Q: What does r2SCAN+D3(BJ)-ATM give for rhombohedral Zr5Si in R32 (on the lattice of Ti5Si)?
A: The DOS within ~0.2 eV of EF is 0.765 states/eV per atom.

Q: What does GAM give for tetragonal silver indium telluride in I-42m (+1% biaxial strain in the (110) plane)?
A: The energy difference ΔE with respect to the unstrained lattice is 0.536 meV per atom and the mean in-plane stress σ∥ (positive = tensile) is 0.321 GPa.

Q: What does r²SCAN give for tetragonal AgCuCdSiSe4 in I-4 (+2.4% uniaxial strain along [110])?
A: The theoretical minimum direct band gap is 0.561 eV.

Q: What does DFT-LDA give for rhombohedral LaHBrI in R3m?
A: The formation energy from the elements is -1.77 eV per atom.

Task: estimate the DFT-LDA result for monoclinic PbSn4S5 in C2/m.
Answer: mean atomic volume 23.4 Å³/atom

When CrTe2 (P-3m1) is measured, a = 3.79, c = 6.1 Å (1T, quoted from earlier experiment).
Q: What does rVV10 give for 1T-chromium ditelluride in P-3m1?
A: The mass density is 6.382 g cm⁻³, the mean nearest-neighbor separation is 2.724 Å, the lattice constant a is 3.864 Å, the lattice parameter c is 6.180 Å and the ⟨d⟩ from the Cr site to its 6 NNs is 2.724 Å.

Q: What does r²SCAN give for orthorhombic Rb2PdF2Cl2 in Pmm2 (remark: doubtful)?
A: The me* is 1.57 m_e.

Q: What does GGA-PBEsol give for tetragonal V3PtGeSi3 in P4mm?
A: The DOS within ~0.2 eV of EF is 0.795 states/eV per atom.

Task: estimate the GGA-PBEsol result for trigonal In2Al2PSb3 in P3m1.
Answer: elastic Debye temperature θD 237.0 K

Q: What does BEEF-vdW give for monoclinic MoTiSiGe3 in C2 (-2.25% biaxial strain in the (010) plane, other dimensions held)?
A: The DOS within ~0.2 eV of EF is 0.442 states/eV per atom, the energy difference ΔE with respect to the unstrained lattice is 20.52 meV per atom and the mean in-plane stress σ∥ (positive = tensile) is -9.989 GPa.

Task: estimate the HSEsol result for orthorhombic ZnGa3Al4 in Imm2.
Answer: theoretical band gap 0.00 eV

Q: What does HSE give for rhombohedral ZrHgSe2 in R3m?
A: The theoretical minimum direct band gap is 0.730 eV.

Q: What does HSE give for tetragonal CaPd2Ag4 in I4/mmm?
A: The DOS within ~0.2 eV of EF is 0.252 states/eV per atom, the polycrystalline shear modulus in the Voigt-Reuss-Hill approximation is 27.08 GPa, the polycrystalline Young's modulus (Hill) is 73.60 GPa, the elastic tensor component C11 is 113.3 GPa, the elastic tensor component C12 is 90.89 GPa and the elastic tensor component C13 is 55.28 GPa.

Task: estimate the HSE result for AuCu5Ga2 in I4/mmm.
Answer: theoretical band gap 0.00 eV

Q: What does HSE give for Sc2BN3 in C2/m?
A: The lowest q = 0 optical phonon frequency ν_opt (minus sign if imaginary) is -330.0 cm-1.

Experiment gives unstrained PbSiO3 (alamosite, monoclinic, P2/c) a density of 6.49 g/cm³.
Q: What does r²SCAN give for cubic lead metasilicate in Pm-3m (-4.5% biaxial strain in the (001) plane)?
A: The mass density is 9.499 g cm⁻³, the mean nearest-neighbor separation is 1.958 Å, the shortest center-to-vertex distance in the Si coordination polyhedron is 1.772 Å, the longest Si bond length in the first coordination shell is 1.972 Å and the lattice strain perpendicular to the (001) planes is 6.312 %.

Task: estimate the r2SCAN+rVV10+SOC result for TaW2Ru in C2/m.
Answer: theoretical band gap 0.00 eV

Task: estimate the SCAN+rVV10 result for Na2BaSrAs2 in P-4m2.
Answer: mean atomic volume 32.4 Å³/atom

Q: What does GGA-PBEsol give for tetragonal SrZnAsF in P4/nmm?
A: The polycrystalline shear modulus in the Voigt-Reuss-Hill approximation is 32.78 GPa, the polycrystalline Young's modulus (Hill) is 83.14 GPa, the elastic tensor component C11 is 134.2 GPa, the elastic tensor component C12 is 23.59 GPa and the elastic tensor component C13 is 38.21 GPa.

Q: What does HSE give for monoclinic Zn5S2SeTe2 in Cm (remark: without LO-TO splitting)?
A: The maximum zone-center phonon frequency (no LO-TO splitting) is 304 cm-1.

Task: estimate the GGA-PBEsol result for orthorhombic AlSnCu in Ima2.
Answer: formation energy from the elements -0.04 eV per atom

Q: What does PBE0-1/3 give for orthorhombic Cd3ZnTe4 in Amm2?
A: The theoretical band gap is 2.75 eV.

Task: estimate the rVV10 result for trigonal Ge3SeS5 in P3m1.
Answer: elastic tensor component C44 8.85 GPa and Poisson's ratio (Voigt–Reuss–Hill average) 0.288

Q: What does GGA-PBEsol give for monoclinic Fr3Cs2HBr4 in C2/m?
A: The formation energy from the elements is -1.49 eV per atom.